DFT results

## orthorhombic Li3AgI4 (Amm2)
hybrid DFT (HSE06) results
computed bandgap energy: 3.96 eV

## MgZr4InC2 (P-6m2)
hybrid DFT (HSE06) results
computed bandgap energy: 0.00 eV

## tetragonal Ba5AuZn4 (P4/mmm), ε_[100] = -0.75%, uniaxial
DFT-PBEsol results
computed bandgap energy: 0.00 eV

## tetragonal RuIn2 (P4/mmm)
LDA (VWN)+SOC results
computed bandgap energy: 0.00 eV

## hexagonal Co5Cu (P-6m2)
DFT-PBEsol results
computed bandgap energy: 0.00 eV

## monoclinic Hf2MnSe3S3 (Cm), at the lattice parameters of Ti2MnSe3S3
PBEsol+DMFT results
computed bandgap energy: 0.22 eV

## orthorhombic PdPtNiSi3 (Pmm2)
optB88-vdW results
computed bandgap energy: 0.00 eV

## cubic LaZn3O4 (Pm-3n)
HSE12s results
computed bandgap energy: 0.00 eV

## hexagonal Mg3La3NiPd2 (P-62m), -1% isotropic strain within the (10-10) plane
hybrid DFT (HSE06) results
computed bandgap energy: 0.00 eV

## K2SiAsP (Ima2)
DFT-PBEsol results
computed bandgap energy: 1.04 eV

## trigonal GeAs4STe6 (P-3m1)
hybrid DFT (HSE06) results
computed bandgap energy: 0.49 eV

## C17H15NO4 (P1)
rVV10 results
remark: doubtful: the cell isn't fully relaxed
computed bandgap energy: 2.24 eV

## orthorhombic C4H9NSe3 (P212121)
HSE06+D3 results
computed bandgap energy: 1.84 eV

## rhombohedral silver orthoarsenate (Ag3AsO4) (R3c), ε_[11-20] = +1%, uniaxial
DFT (LDA) results
remark: doubtful: the gap is so narrow that the bands may be crossed or inverted
computed bandgap energy: 0.06 eV
experiment: unstrained Ag3AsO4 (P-43n): band gap 1.6 eV (powder)

## Au2ZnSnS4 (I-42m)
DFT (LDA) results
computed bandgap energy: 0.00 eV

## trigonal SrPbZn2O2S2 (P3m1), ε_[11-20] = -1.2%, uniaxial
DFT (LDA) results
computed bandgap energy: 2.10 eV

## tetragonal Mn6GaGe (P4/mmm), +2% biaxial strain in (100), no Poisson relaxation
HSEsol results
computed bandgap energy: 0.00 eV

## SrSi2-type barium disilicide, 3 GPa
hybrid DFT (HSE06) results
computed bandgap energy: 0.36 eV
experiment: BaSi2 (orthorhombic, BaSi2 type, Pnma) at ambient pressure: band gap 1.3 eV (300 K, indirect; one of two listed values)

## Sn2Ge6Se6TeS (Imm2)
hybrid DFT (HSE06) results
computed bandgap energy: 0.62 eV

## monoclinic CuOF (C2/m)
PBEsol+SOC results
computed bandgap energy: 0.00 eV

## SnPtS3Se (Pm)
PBE0 results
computed bandgap energy: 2.20 eV

## trigonal In2B2N3As (P3m1)
DFT (LDA) results
computed bandgap energy: 0.00 eV

## trigonal PoBiBr (P3m1)
HSE06+D3(BJ) results
computed bandgap energy: 1.03 eV

## trigonal SnPt2S4Se2 (P3m1)
PBEsol0 results
computed bandgap energy: 1.71 eV